Computed values

* potassium mercury phosphide (K₄HgP₂) in R3̄m: r²SCAN V/N 35.8 Å³/atom [measured: volume = 35.78 Å³/atom (diffraction)]
* (110) NaCl-type hafnium monocarbide surface, 6.5 Å slab: LDA (remark: doubtful) density of states at the Fermi energy 0.292 states/eV per atom
* strontium hafnium tin oxide (Sr₂HfSnO₆) in I4/m, (100) facet, 8.5 Å slab: LDA average distance from each atom to its closest neighbor 2.085 Å, separation of the film's two opposite outermost atomic planes 7.658 Å, shortest interatomic distance 1.911 Å
* TiTa3C3 in R3m: LDA computed energy band gap 0.00 eV
* MgSiO3 in C2/m, (001) surface, 16.5 Å film: PBEsol computed E_g (direct) 2.775 eV [measured: bulk MgSiO3 (enstatite, Pbca): band gap = 8.8 eV (300 K, normal-incidence specular reflectance)]
* Ni3Zn2O8 in P63mc, neutral Zn vacancy (4-fold site), 26-atom cell: WC net spin magnetic moment per cell 2 Bohr magnetons, max. atomic spin moment m_s 0.325 Bohr magnetons
* Hf2SnS6 in C2/m, sheet, 1 layer: HSE06@PBE conduction band minimum below the vacuum level 5.18 eV
* cobalt triantimonide in Im3̄, Pt_{Co} center, 1 out of 8: vdW-DF-cx (remark: doubtful) net spin magnetic moment per cell 0.014 Bohr magnetons, max. atomic spin moment m_s 0.003 Bohr magnetons